## S2 Sb1 Ta1 (space group No. 187)
r2SCAN with spin-orbit coupling results
r2SCAN mean spin splitting at E_F: 96 meV

## Li1 Mg1 Rh3 Zn1 (space group No. 174)
DFT (PBE) results
D_calc: 7.89 g/cm3
E_hull (compound itself excluded from the hull): 42 meV atom⁻¹
cohesive energy of the solid: 3.86 eV/atom
Fermi-level density of states: 0.48 per eV per atom

## Al1 C2 Li1 N4 (space group No. 15)
DFT (r2SCAN) results
ε_inf: 3.46
lowest optical phonon frequency ω_opt(Γ): 205 cm-1
highest Γ-point phonon frequency including LO–TO splitting: 2315 cm-1

## Al1 Li2 S4 Tl1 (space group No. 121)
r2SCAN+rVV10, under hydrostatic pressure results
bulk modulus under hydrostatic pressure: 47 GPa

## Bi1 Cd1 I1 O2 (space group No. 63)
DFT (r2SCAN) results
ε_inf: 5.92

## Ge1 Ni1 Pd1 (space group No. 189)
DFT (r2SCAN) results
D_calc: 9.84 g/cm3
E_hull (compound itself excluded from the hull): 42 meV atom⁻¹
cohesive energy of the solid: 4.61 eV/atom
Fermi-level density of states: 0.26 per eV per atom
lab value: Ge1 Ni1 Pd1 (PbFCl type, P4/nmm): density 9.74 g/cm³ (X-ray density, X-ray diffraction)

## Mg3 Na4 Te1 (space group No. 150)
DFT (r2SCAN) results
D_calc: 1.77 g/cm3
E_hull (compound itself excluded from the hull): 193 meV atom⁻¹
cohesive energy of the solid: 1.69 eV/atom
Fermi-level density of states: 0.26 per eV per atom

## ThZr(CN2)N2 (space group P-3m1)
hybrid DFT (HSE06) results
calculated smallest direct gap: 2.99 eV

## Rh1 Te3 (space group No. 12)
r2SCAN+D4 results
D_calc: 7.45 g/cm3
E_hull (compound itself excluded from the hull): 40 meV atom⁻¹
Fermi-level density of states: 0.36 per eV per atom

## sodium tetrachloroberyllate (space group No. 31)
DFT (r2SCAN) results
remark: relaxed again to an a axis 11% shorter than its try's
max. k_t²: 2.1 %
largest d_33 over all crystal orientations: 8.7 pC/N
maximum longitudinal piezoelectric constant e_33: 0.20 C m⁻²
largest thin-film transverse piezoelectric coefficient e31,f: 0.16 C m⁻²
largest g_33 over all crystal orientations: 171.0 mV m/N
(e31,f²/ε)_max: 0.5 GPa

## Cd1 N3 O6 Rb1 (space group No. 146)
DFT (r2SCAN) results
D_calc: 3.62 g/cm3
E_hull (compound itself excluded from the hull): 98 meV atom⁻¹
cohesive energy of the solid: 3.73 eV/atom

## Lu1 Ni4 P2 (space group No. 136)
r2SCAN, from the optical spectrum results
conduction-electron plasma energy: 2.89 eV

## Li2Mg2In (space group I4/m)
DFT (r2SCAN) results
formation energy per atom: -0.2 eV/atom

## Mg4 P1 S4 Sc1 (space group No. 6)
DFT (r2SCAN) results
lightest principal electron mass: 0.15 m_e
m*_DOS,e: 0.70 m_e
vertical energy gap from the conduction band edge to the next band up: 1.38 eV
smallest vertical gap to the next band up among states near the conduction band edge: 1.21 eV
energy of the lowest opposite-spin conduction state above the conduction band minimum: 0.00 eV
hole effective mass in the lightest direction: 0.24 m_e

## Ge1 La6 Mg1 (space group No. 225)
DFT (PBEsol) results
magnetization M: 0.0 μB/atom

## S2 Se1 Zn3 (space group No. 31)
DFT (r2SCAN) results
m*_DOS,e: 0.171 m_e
lightest principal electron mass: 0.175 m_e
largest principal value of the conduction-band effective mass tensor: 0.177 m_e
vertical energy gap from the conduction band edge to the next band up: 1.24 eV
hole density-of-states effective mass: 1.341 m_e
hole effective mass in the lightest direction: 0.218 m_e

## Ge2 Mg1 O6 Sr1 (space group No. 15)
DFT (r2SCAN) results
cell volume per atom: 13 A^3/atom

## F2 Rb1 (space group No. 139)
r2SCAN+rVV10 results
D_calc: 3.58 g/cm3
cohesive energy of the solid: 2.92 eV/atom

## As4 Cu1 Ga1 Si2 (space group No. 82)
DFT (r2SCAN) results
lightest principal electron mass: 0.17 m_e
largest principal value of the conduction-band effective mass tensor: 0.18 m_e
m*_DOS,e: 0.27 m_e
vertical energy gap from the conduction band edge to the next band up: 0.81 eV
smallest vertical gap to the next band up among states near the conduction band edge: 0.77 eV
energy of the lowest opposite-spin conduction state above the conduction band minimum: 0.00 eV

## Pb2 Ru1 Zr6 (space group No. 189)
DFT (r2SCAN) results
formation energy per atom: -0.4 eV/atom

## Hg2 O2 Pd3 (space group No. 166)
DFT (r2SCAN) results
cell volume per atom: 18 A^3/atom

## β-SnSe (space group Cmcm)
r2SCAN+rVV10 results
formation energy per atom: -0.5 eV/atom
lab value: formation enthalpy -94.5 kJ/mol (β, 298 K)

## GeNbS4 (space group P-3m1)
r2SCAN, for the best-conducting or the mean polarisation results
remark: above a zero of ε1 at 1.00 eV that is too damped to count
energy of the first plasmon for the polarisation of highest conductivity or averaged over polarisations: 20.73 eV

## lithium tetrahydroberyllate (space group No. 31)
hybrid DFT (HSE06) results
calculated smallest direct gap: 6.05 eV

## Ca(N3)2 (space group C2/c)
DFT (r2SCAN) results
calculated energy band gap: 4.1 eV

## Cd1 Cs1 Sc1 Se3 (space group No. 63)
r2SCAN+rVV10 results
lowest optical phonon frequency: 41 cm-1
highest Γ-point phonon frequency including LO–TO splitting: 265 cm-1
summed width of the hyperbolic frequency windows: 171 cm-1
lowest IR-active phonon frequency: 46 cm-1

## In2 S2 Ti1 (space group No. 164)
r2SCAN+rVV10 results
D_calc: 5.20 g/cm3
E_hull (compound itself excluded from the hull): 29 meV atom⁻¹
cohesive energy of the solid: 4.22 eV/atom
Fermi-level density of states: 0.51 per eV per atom

## Ba1 F8 Lu2 (space group No. 12)
DFT (PBEsol) results
mean relative phonon linewidth at 300 K (BTE, PBEsol): 3.9 %
κ_L along the lowest-κ_L direction (PBEsol, 300 K): 2.38 W/mK
lattice thermal conductivity anisotropy ratio (max/min) at 300 K in PBEsol: 1.3
lattice thermal conductivity along the most conductive direction at 300 K from the Boltzmann transport equation with PBEsol: 3.14 W/mK
phonon mean free path at 50% cumulative lattice thermal conductivity at 300 K (BTE, PBEsol): 12.3 nm
average κ_L at 300 K without isotope scattering (PBEsol, phonon BTE): 2.67 W/mK

## Ba1 Sn3 (space group No. 194)
r2SCAN+rVV10 results
calculated energy band gap: 0.0 eV
lab value: band gap 0 eV (metallic, no gap)

## In1 Se1 Th1 (space group No. 129), wavelength: 633, thickness: 10
DFT (r2SCAN) results
minimum principal-axis plasma energy ħω_p,min: 1.52 eV
R at 633 nm: 47 %
LSPR quality factor −ε′/ε″ (λ = 633 nm): 0.12
L* value: 72
a* (redness/greenness): -3
CIE b*: 11

## zinc sulphate (space group No. 82)
DFT (r2SCAN) results
k²_max (thickness-shear mode): 15.5 %
largest thin-film transverse piezoelectric coefficient e31,f: 0.50 C m⁻²
(e31,f²/ε)_max: 5.8 GPa

## Cd1 K1 Tl1 (space group No. 74)
r2SCAN, from the optical spectrum results
conduction-electron plasma energy: 5.05 eV